According to HSE06 hybrid DFT, In substituting for Ti in CaTiGeO5 (C2/c) (1 in 4) has a calculated widest gap near the Fermi level of 3.827 eV, a calculated gap between filled and empty levels of 0.191 eV, a net spin moment of the cell of 1 μB and a largest spin moment on one atom of 0.317 μB.
According to r2SCAN meta-GGA, a (010) film of Hf2CuGe (about 8 Å thick (on the ordered crystal's own axes), with Zn for the outermost Cu) has a work function of 4.23 eV.
According to r2SCAN meta-GGA, BaCaGa₆SiGe (Amm2) has a mean distance from Ca to its 18 nearest neighbours of 3.481 Å.
At the r2SCAN+SOC level, a (100) slab of HgZnSeTe (Pmn2₁) (8.5 Å film) shows an electron affinity of 4.00 eV.
According to PET-MAD-S 1.6 (machine-learned potential), neutral C in an interstitial position (Cᵢ) in Ca₂Pt₄NiGe₃ (P4̄m2) (30-atom cell, from the pure elements) has a formation energy of 2.12 eV.
At the HSE06 hybrid DFT level, a (110) slab of In₂Te (C2/m) (12.4 Å film) shows a work function of 4.23 eV.
According to PET-OMat-S (machine-learned potential), NdRu₂CP (Cmcm) has a formation energy of -0.66 eV/atom.
At the HSE06 hybrid DFT level, the neutral Bi vacancy (V_{Bi}) (site 2 of 2) in Sc₄AsBi₃ (Cmmm) (32-atom cell) shows a density of states within about 0.4 eV of the Fermi level of 0.196 states/eV per atom.
According to DFT-LDA, a (100) slab of LaCoPO (P4/nmm) (7.8 Å film) has a magnetic moment of 0.00 μB/atom.
At the PET-MAD-S 1.6 (machine-learned potential) level, a substitutional Ga impurity at the As site (Ga_{As}) in Ti₂As (Pnma) (1 in 8) shows a substitution energy of 1.65 eV.
According to HSE06 hybrid DFT, neutral Ti on the Zr site (Ti_{Zr}) (site 3 of 3) in Zr₃TiMoC₅ (Cm) (30-atom cell, from the pure elements) (remark: doubtful: it includes the strain energy of another functional's geometry) has a formation energy of 0.00 eV.
At the HSE06+D3 level, SiTe₂ (P2₁/c) shows a calculated band gap of 1.59 eV.
According to optB88-vdW, the (010) surface of K2Cd3SnP4 (Cm) (4.3 Å film) has an ionization potential of 3.48 eV.
At the GGA-PBEsol level, a (100) slab of Nb₂Rh₅Pt₅ (C2/m) (15.6 Å film) shows a calculated band gap of 0.00 eV.
According to r2SCAN meta-GGA, the neutral Y vacancy (V_{Y}) in Y₂Rh₃Cu (R3̄m) (24-atom cell) has a mean outward shift of the defect site's first shell of neighbours of -0.069 Å and a largest shift of a host atom of 0.539 Å.
According to HSE06 hybrid DFT, a (100) slab of In₃Ga₂Sn₂ (C2/m) (10.2 Å film) (remark: doubtful) has a work function of 4.00 eV.
According to rev-vdW-DF2, V2Mo2S4Te3Se (Pm) has a calculated band gap of 0.00 eV.
According to GGA-PBEsol, CsRbMgMnF₆ (Pmmm) has a longitudinal speed of sound in a polycrystal of 5.067 km/s, a transverse speed of sound in a polycrystal of 2.801 km/s and an elastic Debye temperature of 379.6 K.
According to GGA-PBEsol, U3RuRh2Sn3 (P-6) has a magnetic moment of 0.62 μB/atom.
According to PBEsol+DMFT, MnAu2Zn (Fm-3m) has a largest lasting moment of a d shell in the paramagnet of 3.658 μB and a largest instantaneous moment of a d shell of 3.761 μB.
At the r2SCAN meta-GGA level, a substitutional S impurity at the Cl site (S_{Cl}) in ordered LiCl₀.₅Br₀.₅ (I4̄2d) (1 in 8) shows a lattice constant a of 5.583 Å, a lattice constant c of 11.55 Å, a mean distance from the doped site to its 4 nearest neighbours of 2.445 Å and a change in volume per atom of 0.416 %.
At the PBEsol+DMFT level, Sc₁₅Mo₃N₁₇F (P1) shows a largest lasting moment of a d shell in the paramagnet of 1.019 μB and a largest instantaneous moment of a d shell of 1.938 μB.
According to PBEsol+D3(BJ)-ATM, the neutral U vacancy (V_{U}) in UPS (P4/nmm) (24-atom cell) has a density of states within about 0.4 eV of the Fermi level of 1.442 states/eV per atom, a spin polarisation near the Fermi level of 58.36 %, a net spin moment of the cell of 11.52 μB and a largest spin moment on one atom of 1.569 μB.
At the GGA-PBEsol level, a (100) slab of NiSn₄ (P4/nbm) (9.4 Å film) shows a surface energy of 0.80 J/m2.
According to r2SCAN+D3(BJ)-ATM, a (112̄0) slab of SrMgPd₄Sn₂ (R3̄m) (9.0 Å film) has a surface energy of 1.14 J/m2.
At the GGA-PBEsol level, a (010) slab of ZrPt₆Zn₅ (Cmmm) (18.0 Å film) shows a surface energy of 1.87 J/m2.
Experiment gives HfAl (Cmcm) a formation enthalpy of -79.79 kJ/mol (direct synthesis calorimetry). According to PET-OMat-S (machine-learned potential), CrB-type HfAl has a formation energy of -0.39 eV/atom.
According to HSE06 hybrid DFT, a substitutional Hf impurity at the Y site (Hf_{Y}) in YCu₂Al₃ (P6/mmm) (1 in 6) has a substitution energy of 1.58 eV.
According to PET-MAD-S 1.6 (machine-learned potential), BeZnSiGeAs₄ (C2) has a formation energy of -0.25 eV/atom.
At the rev-vdW-DF2 level, Ti₂PtSe₆ (P3̄1m) shows a shear modulus (Hill average) of 13.96 GPa, a Young's modulus (Hill average) of 36.78 GPa, an elastic constant C11 of 79.56 GPa, an elastic constant C12 of 37.11 GPa, an elastic constant C13 of 18.16 GPa and an elastic constant C33 of 33.74 GPa.
At the r2SCAN meta-GGA level, Sn₅Pb₃S₂Se₂Te₄ (I4mm) shows a calculated band gap of 0.00 eV.
At the r2SCAN meta-GGA level, a (101̄0) slab of SrNi₃Ge₂ (P6₃/mmc) (10.4 Å film) shows a surface energy of 1.66 J/m2.